DFT results

| Formula | Symmetry | Method | Result | measured |
|---|---|---|---|---|
| V2O5 | C2, no. 5 | DFT (r2SCAN) | high-frequency dielectric constant 6.85; wavenumber of the softest optical phonon -150 1/cm; top of the phonon spectrum at Γ with the LO–TO correction applied 1051 1/cm; largest principal value of Z*(V) 9.69 e; maximum principal refractive index n_max 2.63 | V2O5 (Pmmn): electronic permittivity = 4 |
| LiAgO2 | Pnma, no. 62 | r2SCAN+rVV10 | ρ 4.88 g/cc; cohesion energy 3.44 eV/atom | - |
| PrOsC2 | Amm2, no. 38 | DFT (r2SCAN) | cell volume per atom 15.1 Å³/atom | - |
| β-InSe | - | hybrid DFT (HSE06) | theoretical band gap 1.20 eV | band gap = 1.34 eV (as the energy of the lowest free exciton, at 17 K, by optical absorption, on a single crystal) |